## CuGaC2O6 (R-3)
PBE results
average volume per atom: 9.9 Å³/atom

## MoIr (P-3m1)
r²SCAN results
density: 15.84 g/cm³
⟨d$_{NN}$⟩: 2.708 angstrom
lattice parameter along the a axis: 2.746 angstrom
lattice parameter c: 18.50 angstrom
average distance from the Ir site to its 12 nearest neighbors: 2.738 angstrom

## Mg$_2$SnGeO$_6$ (R3), +0.5% biaxial strain in the (0001) plane
rigid-ion Morse (force field) results
E$_{strained}$ − E$_{unstrained}$: 0.657 meV/atom
average in-plane stress (tensile positive): 1.943 GPa

## InGaNSb (R3m)
PET-OMat-S (machine-learned potential) results
average volume per atom: 22.4 Å³/atom

## PbMgI$_4$ (R-3m)
PBE results
computed minimum vertical band gap: 1.866 eV

## InGaSb$_2$ (P3m1)
SevenNet-0 (machine-learned potential) results
frequency of the lowest Γ-point optical mode (negative values denote imaginary frequencies): 41.33 cm^-1

## stishovite (SiO2) (P42/mnm)
WC results
average volume per atom: 8.0 Å³/atom
expt.: volume = 7.76 Å³/atom (diffraction)

## AuCuSn8 (C222), +1% uniaxial strain along [100]
MACE-MPA-0 (machine-learned potential) results
E$_{strained}$ − E$_{unstrained}$: 0.293 meV/atom
stress along the uniaxial loading direction (positive for tension): 0.371 GPa

## NiGe (Pmmn)
PBE results
formation energy: -0.21 eV/atom

## ThAu (Cmcm), +1.5% biaxial strain in the (001) plane
PBEsol results
DOS within ~0.2 eV of E$_F$: 1.060 states/eV per atom
mean Fermi speed: 3.364 10⁵ m/s
E$_{strained}$ − E$_{unstrained}$: 3.853 meV/atom
average in-plane stress (tensile positive): 1.601 GPa

## fcc Co
PBE results
DOS within ~0.2 eV of E$_F$: 1.166 states/eV per atom
mean Fermi speed: 3.767 10⁵ m/s
DOS spin polarization near E$_F$: -73.71 %
largest single-site spin moment (m$_{max}$): 1.741 μB
G$_H$: 104.7 GPa
Hill Young's modulus E$_H$: 270.2 GPa
expt.: Young's modulus = 199.7 GPa (β (fcc), 298 K); Co (P63/mmc): shear modulus = 76.3 GPa; Co (cubic close-packed (fcc), nanocrystalline, Fm-3m): ordered moment = 1.8 μB (film, 21.6 nm, for Co, 300 K, SQUID magnetometry)

## In$_4$As$_3$Sb (Pc)
PET-OMat-S (machine-learned potential) results
G$_H$: 23.09 GPa
Hill Young's modulus E$_H$: 59.01 GPa
maximum zone-centre vibrational frequency of the computational cell: 205.6 cm^-1
ΔE relative to the I-42m configuration: 1.173 meV/atom